First-principles data

compound & space group & functional & remark & result & measured \\
\hline
PbO & P4/nmm, no. 129 & HSE06, corrected for spin-orbit coupling & - & computed bandgap energy 2.54 eV & band gap = 1.94 eV (300 K, optical absorption) \\
PtHg & P4/mmm & revPBE+D3 & - & lattice parameter along the a axis 2.970 Å; c lattice constant 3.878 Å & a = 2.971, c = 3.825 Å (diffraction) \\
KTaO3 & Pm-3m & HSE06+D3 & - & lattice parameter along the a axis 3.960 Å & a = 3.988 Å (cubic perovskite, X-ray diffraction) \\
NbAu2 & P6/mmm & HSEsol & - & E_f -0.18 eV atom⁻¹ & - \\
Mn3Ta2O8 & I41/a, no. 88 & rev-vdW-DF2 & in its own antiferromagnetic order & net magnetization 0.00 μB/atom & - \\
ThOTe & P4/nmm, no. 129 & vdW-DF-cx & - & computed bandgap energy 0.11 eV & optical gap = 1.45 eV (at an unstated temperature, by optical absorption, on a single crystal) \\
HfRh & Pm-3m & LDA & - & E_f -0.82 eV atom⁻¹ & formation enthalpy = -191.6 kJ/mol (experimental value quoted from Topor and Kleppa) \\
AlB2-type TaB2 & P6/mmm & optB86b-vdW & - & isotropic shear modulus 196 GPa; polycrystalline Young's modulus E 485 GPa; ν (polycrystalline) 0.238; elastic constant C11 599 GPa; elastic constant C12 142 GPa; elastic constant C13 216 GPa & shear modulus = 228 GPa (powder), Young's modulus = 550 GPa \\
RbBa2P5O15 & Pc, no. 7 & vdW-DF2 & - & computed bandgap energy 4.85 eV & - \\
rocksalt EuTe & - & LAK & - & isotropic shear modulus 24.0 GPa; polycrystalline Young's modulus E 58.4 GPa; ν (polycrystalline) 0.219; elastic constant C11 86.8 GPa; elastic constant C12 8.6 GPa; elastic constant C13 8.6 GPa & C11 = 93.6 GPa (single crystal, 77.6 K, ultrasonic velocities), C12 = 6.7 GPa (single crystal, 77.6 K, ultrasonic velocities) \\
C40 VSi2 & P6422 & vdW-DF-cx & - & V/N 12.6 Å³/atom & volume = 12.82 Å³/atom (diffraction) \\
TbMnO3 & Pnma, no. 62 & PBEsol+U & on the crystal relaxed again in that, with a U of 3.9 eV on Mn & low-frequency dielectric constant 18.5 & static permittivity = 16.27 (single crystal, along a, 300 K, infrared reflectivity) \\